Simulation summary

At the PBE0 level, ZnWO4 (space group P2/c) (remark: the highest of several in any direction) shows a longitudinal-optical (LO) phonon frequency at the Brillouin zone center of 928 1/cm.
At the DFT (LDA) level, GdAg2 (space group No. 139) shows a m_spin(Gd) of 6.97 μ_B.
At the revPBE level, K2ZnSn2Se6 (space group No. 130) (remark: it relaxed far from the starting structure) shows an a-axis lattice constant of 8.807 Å and a unit-cell parameter c of 20.153 Å. As measured, it has a = 8.151, c = 19.57 Å (293 K, diffraction).
According to r2SCAN0, orthorhombic strontium hydride has a V/N of 14.8 A^3/atom. In experiments on it, the volume is 14.93 Å³/atom (293 K, diffraction).
At the r2SCANh level, Zn2In2S5 (space group No. 160) (structure relaxed with r2SCAN+rVV10) shows a calculated smallest direct gap of 0.88 eV. Experiment gives it a band gap of 2.65 eV (IIIa, 77 K, direct, E perpendicular to c, reflection).
At the DFT-r2SCAN level, Pb2VO2(SeO3)2Cl (space group No. 4) shows an a-axis lattice constant of 8.404 Å, a b-axis lattice constant of 5.297 Å, a unit-cell parameter c of 10.774 Å and a crystallographic angle β of 112.11 deg. When it is measured, a = 8.333, b = 5.317, c = 10.71 Å (single crystal, 293 K, single-crystal X-ray diffraction, on the paper's own axes).
According to HSE06+D3, rhombohedral perovskite praseodymium aluminate has an a-axis lattice constant of 5.297 Å and a unit-cell parameter c of 12.852 Å. As measured, it has a = 5.334, c = 12.97 Å (rhombohedral, hexagonal cell).
At the BEEF-vdW level, pentavanadium trisilicide (V5Si3) (space group No. 140) shows a net magnetic moment μ of 0.00 μB/atom.
According to G0W0@r2SCAN, Li2In2GeS6 (space group Cc) (on the r2SCAN structure) has a calculated band gap of 3.80 eV. Experimentally, Li2In2GeS6 (Cc) has a band gap of 3.45 eV (powder).
At the DFT-PBEsol level, cubic perovskite potassium zinc fluoride shows a low-frequency dielectric constant of 9.9. Measurements on it find a static permittivity of 8.6 (single crystal, infrared reflectivity at room temperature).
At the HSEsol level, BaLa2ZnO5 (space group No. 140) (remark: of the electrons alone, at long wavelengths) shows a real part of the refractive index of 2.05 and a linear birefringence of 0.0231.
At the HSEsol level, ScAlO3 perovskite (space group Pnma) shows a bulk modulus K of 239 GPa. In the lab, it shows a bulk modulus of 232 GPa (orthorhombic perovskite, 298 K).
According to r2SCANh, Cs2CdGe3Se8 (space group No. 19) (structure relaxed with r2SCAN+rVV10) has a calculated smallest direct gap of 2.44 eV. As measured, it has a band gap of 2.49 eV (orthorhombic).
At the SCAN level, Tl4PbTe3 (space group No. 140) shows a V/N of 32.8 A^3/atom. Measurements on Tl4PbTe3 (I4/mcm) find a volume of 31.96 Å³/atom (diffraction).
According to revPBE, CZTSe (Cu2ZnSnSe4) (space group No. 121) has a V/N of 24.6 A^3/atom. In experiments on it, the volume is 22.93 Å³/atom (diffraction).
According to r2SCANh, TmPt3 (space group Pm-3m) has a V/N of 16.5 A^3/atom. Measurements on it find a volume of 16.48 Å³/atom (diffraction).